## Ca$_3$Mg$_2$Al$_7$ (C2/m)
PET-MAD-S 1.6 (machine-learned potential) results
volume: 21 Å³ per atom

## BaMgGe (P4/nmm)
PET-OMAD-S (machine-learned potential) results
volume: 28 Å³ per atom
experiment: volume 28.42 Å³/atom (diffraction)

## CaTi$_2$In$_4$ (I4/mmm)
r²SCAN+SOC results
volume: 22 Å³ per atom

## WNi$_2$Cu (P4/mmm)
DFT-LDA results
volume: 12 Å³ per atom

## RaAs$_2$O$_6$ (P$\bar{3}$1m)
PET-MAD-S 1.6 (machine-learned potential) results
volume: 14 Å³ per atom

## Cu$_3$Sc$_3$SiSe$_8$ (P$\bar{4}$)
r2SCAN meta-GGA results
volume: 25 Å³ per atom

## SiAsS (P$\bar{1}$)
HSE06+D3 results
volume: 24 Å³ per atom

## MgPb4Se5 (C2/m)
SevenNet-l3i5 (machine-learned potential) results
volume: 28 Å³ per atom

## Ruddlesden-Popper strontium orthostannate (I4/mmm)
DFT (PBEsol) results
volume: 15 Å³ per atom

## NbCo$_3$NiAg (R3m)
PET-OMat-S (machine-learned potential) results
volume: 13 Å³ per atom

## MgNi$_2$In (P6$_3$/mmc)
r²SCAN+rVV10 results
volume: 15 Å³ per atom

## NaTeAsO$_5$ (P$\bar{1}$)
HSE06 hybrid DFT results
volume: 15 Å³ per atom

## V$_3$Cr$_2$ (I4/mmm)
SevenNet-0 (machine-learned potential) results
volume: 12 Å³ per atom

## tetragonal CeRu4Sn6 (I-42m)
r2SCAN meta-GGA results
volume: 21 Å³ per atom

## In3Te (R-3m)
r2SCAN meta-GGA results
volume: 30 Å³ per atom

## WTaPt$_2$ (C2/m)
PET-OMat-S (machine-learned potential) results
volume: 16 Å³ per atom